Formula & Space group & System & measured & Functional & Remark & Result \\
\hline
KBaHgSb & F-43m, cubic & - & - & r²SCAN & - & formation energy per atom -0.82 eV per atom \\
Mg2Ir3Zn3 & Amm2 & - & - & r2SCAN+SOC & - & N(E) within ~0.2 eV of E$_F$ 0.469 states/eV per atom \\
Rb$_2$LuSbTe$_4$ & P2/m, monoclinic & - & - & r²SCAN & doubtful & m$_e$* 0.22 m0 \\
GaAl$_2$N$_2$P & P2$_1$, monoclinic & - & - & PET-OMAD-S (machine-learned potential) & - & volume per atom 13.3 Å3/atom \\
open-framework Si (Si24) & - & +2.25% shear deformation between [010] and [001] & unstrained Si (Cmcm): band gap 1.29 eV (powder, optical absorption edge) & HSE06 & - & theoretical band-gap energy 1.02 eV \\
TiVCSi & Pmm2, orthorhombic & - & - & PBEsol & - & formation energy per atom -0.32 eV per atom \\
YAuAgMg & F-43m, cubic & - & - & HSE06 & - & volume per atom 20.9 Å3/atom \\
AuGaS$_2$ & P4$_2$/m, tetragonal & at the lattice parameters of AuAlS$_2$ & - & DD-RSH-CAM & - & theoretical minimum direct band gap 4.993 eV \\